DFT results

compound; symmetry; system; functional; remark; result; experiment
orthorhombic Ni₂Al; Cmc2₁, No. 36; -; rMS-RPBEl; -; volume per atom 11.8 A^3/atom; -
tetragonal Sc₅Ga₃N₈; P4mm, No. 99; on the lattice of Sc5Al3N8; DD-RSH-CAM; -; computed smallest valence-to-conduction band gap at the same k-point 1.640 eV; -
rhombohedral PbB₂HfS₆; R-3, No. 148; -; MS-B86bl; -; effective mass of electrons 0.45 m_0; -
tetragonal LaCuAl₂Ga; I4mm, No. 107; +1.5% biaxial strain in the (001) plane; rMS-RPBEl; -; "average DOS within approximately ±0.2 eV of the Fermi level 0.291 states/eV per atom; strain energy 2.959 meV/atom; mean in-plane stress (negative in compression) 1.767 GPa"; -
half-Heusler TiCoSb; -; -1% uniaxial strain along [110]; optB88-vdW; -; "strain energy 0.980 meV/atom; uniaxial stress (+ tensile, − compressive) -1.806 GPa"; -
chalcopyrite CuInSe₂; -; at 4 GPa; DFT (PBEsol); -; computed E_gap 0.00 eV; CuInSe2 (I-42d) at ambient pressure: band gap 1.04 eV (298 K)
orthorhombic ScAl₂N₃; Immm, No. 71; -; DFT (PBEsol); -; formation energy -1.55 eV/atom; -
PtS; P42/mmc; -2.4% biaxial strain in the (110) plane; hybrid DFT (HSE06); -; "a-axis lattice constant 3.536 Å; unit-cell parameter c 5.913 Å; ρ 10.22 g cm⁻³; average nearest-neighbor distance 2.305 Å; distance from platinum to the closest atom in its first coordination shell 2.305 Å; maximum first-shell bond length around platinum 2.305 Å"; "unstrained PtS (cooperite, P42/mmc): density 10.254 g/cm³ (298 K, X-ray diffraction); unstrained PtS (tetragonal, P42/mmc): a = 3.48, c = 6.11 Å (X-ray diffraction)"
LiAg3TiS4; P-43m; -; DFT (PBEsol); -; formation energy -0.70 eV/atom; -
ZnSnAs2; R3m; -; DFT (r2SCAN); -; formation energy -0.22 eV/atom; ZnSnAs2 (I-42d): formation enthalpy -58.6 kJ/mol
rhombohedral MoS₂; -; +1.2% shear strain between [1-100] and [0001]; GFN1-xTB (tight binding); "doubtful: it relaxed to a cell whose proportions differ from the given one's by over 8%; without LO-TO splitting"; highest-frequency Γ mode without LO–TO splitting 403 cm-1; unstrained MoS2 (P63/mmc): highest zone-centre phonon 470 cm⁻¹ (300 K, infrared reflectivity)
ScSn; Cmcm; -; DFT (PBEsol); -; volume per atom 23.0 A^3/atom; -